DFT results

rhombohedral sodium titanium molybdenum oxide (Na2TiMoO6) (space group R3); DFT (PBEsol); cell length a 5.398 Å; lattice constant c 13.39 Å; mass per unit volume 4.212 g/cm3; average nearest-neighbor distance 1.944 Å
hafnium zirconium tin selenide (HfZrSnSe6), two-dimensional crystal; DFT (PBEsol); cell length a 3.751 Å; b-axis lattice constant 19.66 Å; average nearest-neighbor distance 2.640 Å; separation of the outermost nuclei along the surface normal 3.413 Å; minimum first-shell distance around Se 2.602 Å; longest Se–neighbour distance in the first coordination sphere 2.805 Å
orthorhombic nickel silicide (NiSi) (space group Pmmn), +2.4% biaxial strain in the (001) plane; DFT (PBE); cell length a 3.104 Å; b-axis lattice constant 3.357 Å; lattice constant c 4.657 Å; mass per unit volume 5.939 g/cm3; average nearest-neighbor distance 2.327 Å; minimum first-shell distance around Ni 2.327 Å; vs measured: NiSi (Pmmn): a = 3.021 Å (synchrotron powder XRD, on the paper's own axes); unstrained NiSi (Pnma): density = 5.92 g/cm³
SnZnSi2O6 (space group C2/c), +2.25% biaxial strain in the (100) plane; r2SCAN meta-GGA; cell length a 10.72 Å; b-axis lattice constant 9.827 Å; lattice constant c 5.563 Å; mass per unit volume 4.081 g/cm3; average nearest-neighbor distance 1.711 Å; minimum first-shell distance around Si 1.613 Å